Simulation summary

Ba3P [P6_3/mcm], at 6 GPa / LDA / lowest zone-centre optic mode frequency (negative when imaginary): -58.74 cm^-1
Hf2Ti3C5 [R-3m] / PET-MAD-S 1.6 (machine-learned potential) / polycrystalline shear modulus in the Voigt-Reuss-Hill approximation: 178.2 GPa / E_Hill: 423.4 GPa / elastic modulus C11: 467.0 GPa / elastic modulus C12: 113.2 GPa / elastic modulus C13: 107.7 GPa / elastic modulus C33: 444.7 GPa
Zr4CdAlC2 [P-6m2] / PW91 / volume: 18 Å³ per atom
CaZrGa2Si2 [Imm2], on the lattice of CaZrSn2Si2 / PBE / nearest-neighbor distance averaged over all atoms: 2.608 angstrom / mean first-shell distance ⟨R⟩ for the Ga site: 2.447 angstrom
Mo4S5Se3 [Pm], Pm order with 55% unlike pairs / r²SCAN+rVV10 (remark: doubtful: it includes the strain energy of another functional's geometry) / energy difference ΔE with respect to the Pm arrangement having 50% dissimilar-atom pairs: -1.060 meV atom⁻¹
FeCoPtNi [Pmmm] / PET-OMat-S (machine-learned potential) / lowest zone-centre optic mode frequency (negative when imaginary): 129.7 cm^-1
AuIn [P4/mmm] / PET-OMat-S (machine-learned potential) / volume: 21 Å³ per atom
RbNiV2O7 [P2/c] / PBE+U / volume: 13 Å³ per atom
GdZn3 [Pmmm] / PBE (remark: not the ground state) / formation energy: -0.2 eV atom⁻¹
SnSiO4 [Cmmm], -2% biaxial strain in the (001) plane / LDA (VWN) / computed band gap: 2.4 eV
CoNiSn2 [Pmm2], -1.2% uniaxial strain along [100] / rVV10 / density of states within about 0.2 eV of the Fermi energy: 0.534 states/eV per atom / average Fermi velocity: 3.274 10⁵ m/s / spin polarization near the Fermi level: -46.46 % / maximum site-projected spin moment: 0.507 Bohr magnetons
cubic gallium monoarsenide, +4.5% uniaxial strain along [110], other dimensions held / LDA (remark: without LO-TO splitting) / top zone-centre optical mode: 264 cm^-1; vs lab value: unstrained GaAs (F-43m): highest zone-centre phonon 268.2 cm⁻¹ (far-infrared ellipsometry)
Ru2CoNi2Si10 [R3m], at 8 GPa / r²SCAN / volume change: -3.930 %
Sn2Zr2SSe7 [P3m1] / PBEsol (remark: doubtful: it includes the strain energy of another functional's geometry) / formation energy: -0.8 eV atom⁻¹
CdSnO2 [P4mm] / vdW-DF-cx (remark: doubtful: it relaxed to a cell whose proportions differ from the given one's by over 8%) / computed minimum direct energy gap: 1.198 eV
SnGeSi2O8 [C2], +2.4% biaxial strain in the (100) plane / LDA (remark: doubtful: it relaxed to a cell whose proportions differ from the given one's by over 8%) / volume: 13 Å³ per atom